crystal  symmetry  case  theory  remark  result  experiment
FeNiCu  P3m1  Pt substituting for Fe, 1 in 9  GGA-PBEsol  -  density of states within about 0.4 eV of the Fermi level 0.866 states/eV per atom; spin polarisation near the Fermi level -45.02 %; net spin moment of the cell 25.48 μB; largest spin moment on one atom 2.459 μB  -
YCdInO4  R3m  neutral In vacancy, 28-atom cell  LDA  -  mean outward shift of the defect site's first shell of neighbours 0.344 Å; largest shift of a host atom 0.408 Å  -
In₂CS  R3m, No. 160  (11-20) surface plane, t_film = 3.8 Å  GGA-PBEsol  -  mean distance to the nearest neighbour 2.207 Å; distance between the film's outermost nuclei 2.200 Å; shortest distance between two atoms 2.115 Å  -
CrSi2-type TaGe₂  -  (0001) surface plane, t_film = 11.3 Å  optB88-vdW  doubtful: it includes the strain energy of another functional's geometry  surface energy 1.73 J/m2  -
NbYSi₄  Amm2, No. 38  -  PET-OMAD-S (machine-learned potential)  -  volume 16.8 Å³/atom  -
wurtzite AlP  -  (11-20) surface plane, t_film = 9.7 Å  GGA-PBEsol  -  mean distance to the nearest neighbour 2.339 Å; distance between the film's outermost nuclei 8.067 Å; shortest distance between two atoms 2.302 Å  -
GeSe₂  Fdd2, No. 43  Sb incorporated on the Ge sublattice (site 1 of 2), with 16.7% antimony  GGA-PBEsol  -  net spin moment of the cell 1 μB; largest spin moment on one atom 0.159 μB  -
SnGe  P3m1  As substituting for Ge (site 2 of 3), 1 in 12  GGA-PBEsol  -  density of states within about 0.4 eV of the Fermi level 0.201 states/eV per atom  -
BiCdS₂Br  C2/m, No. 12  -  HSE03  -  theoretical smallest direct gap 2.362 eV  -
TiWZr₃C₅  R3m, No. 160  neutral W-on-Zr antisite defect (site 2 of 3), supercell of 30 atoms  r2SCAN+SOC  doubtful: the cells may differ in a second way, such as a distortion that only some of them made, so their differences needn't come from the stated change  density of states within about 0.4 eV of the Fermi level 0.221 states/eV per atom  -
Ta₂O₅  Cmmm, No. 65  (010) surface plane, t_film = 13.0 Å  GGA-PBEsol  -  theoretical smallest direct gap 1.891 eV  bulk Ta2O5 (Amm2): band gap 4.0 eV (powder, diffuse reflectance)
MgSc4In2HfO12  C2  -  WC  -  formation energy -2.89 eV/atom  -
Co  Fd-3m, No. 227  (111) surface plane, t_film = 9.4 Å  GGA-PBE  -  work function 4.97 eV  Co (P63/mmc): work function 5 eV (UPS)
InBSb₂  P3m1, No. 156  (11-20) surface plane, t_film = 8.1 Å  GGA-PBEsol  doubtful: the gap is so narrow that the bands may be crossed or inverted  theoretical smallest direct gap 0.377 eV  -
TiSiO₄  C2, No. 5  -  r2SCAN+SOC  -  bulk modulus 14 GPa  -
MoWS₂Se₂  Pm, No. 6  2D form, 1 layer thick  PET-OMAD-S+D3(BJ) (machine-learned potential)  -  cleavage energy 0.88 J/m2  -
ordered Ga₀.₈Al₀.₂P  Imm2, No. 44  neutral vacant Ga site (site 2 of 2), supercell of 30 atoms  GGA-PBE  doubtful  net spin moment of the cell 0.272 μB; largest spin moment on one atom 0.083 μB  -
CuAg  -  (001)-oriented slab, approximately 9 Å thick, with In on the outermost Ag sites  LDA  -  work function 4.37 eV  -
SiGe₅P₆  -  2D form  HSE06@PBE  -  theoretical band gap 2.31 eV  -
GaTlTeSe  Ama2, No. 40  P incorporated on the Se sublattice (site 2 of 2), substituted fraction x = 1/8  GGA-PBEsol  -  theoretical gap between filled and empty levels 0.000 eV  -
ZnPd₂La  P6₃/mmc, No. 194  -  GGA-PBEsol  -  elastic constant C33 124.7 GPa; elastic constant C44 30.78 GPa; Poisson's ratio (Hill average) 0.349; longitudinal speed of sound in a polycrystal 3.974 km/s; transverse speed of sound in a polycrystal 1.914 km/s; elastic Debye temperature 237.2 K  -
PtNiSi2  P4mm  Fe substituting for Pt, 1 in 8  GGA-PBEsol  -  density of states within about 0.4 eV of the Fermi level 0.225 states/eV per atom  -
YBiO4  I41/amd  Ba substituting for Y, 1 in 4  r²SCAN  -  lattice constant a 7.472 Å; lattice constant c 7.102 Å; mean distance from the doped site to its 8 nearest neighbours 2.609 Å; change in volume per atom 5.971 %  -
Ga₃Ta₂  P4/m, No. 83  (100) surface plane, t_film = 9.6 Å  GGA-PBE  -  density of states within about 0.2 eV of the Fermi level 0.575 states/eV per atom  -
SnSi₂Ge₃  P3m1, No. 156  neutral Sn-on-Ge antisite defect (site 2 of 6), supercell of 48 atoms  B3LYP  -  theoretical widest gap near the Fermi level 0.283 eV; theoretical gap between filled and empty levels 0.283 eV  -
ordered Ge₀.₄Si₀.₆  C2/m, No. 12  (001) surface plane, 16.1 Å layer with hydrogen surface passivation  r²SCAN  -  electron affinity 3.68 eV  -
CsGaS2-mC16  C2/c  -  GGA-PBE  -  volume 33.1 Å³/atom  volume 30.83 Å³/atom (diffraction)
ThB₆  Pm-3m, No. 221  Zr incorporated on the Th sublattice, substituted fraction x = 1/4  LDA+SOC  -  density of states within about 0.4 eV of the Fermi level 0.241 states/eV per atom  -
ordered Hf₀.₅Zr₀.₅Si  Pmc2₁, No. 26  (010) surface plane, t_film = 5.3 Å  GGA-PBE  -  surface energy 2.25 J/m2  -
HfTi₂CN₂  P-3m1, No. 164  Zr incorporated on the Ti sublattice, substituted fraction x = 1/8  WC  doubtful: it includes the strain energy of another functional's geometry  substitution energy 0.26 eV  -
ilmenite NbLiO₃  -  (0001) surface plane, t_film = 14.2 Å  GGA-PBE  -  ionization potential 6.92 eV  -
MgBrI  P3m1  sheet, 3 layers  LDA  doubtful  ionization potential 6.26 eV  -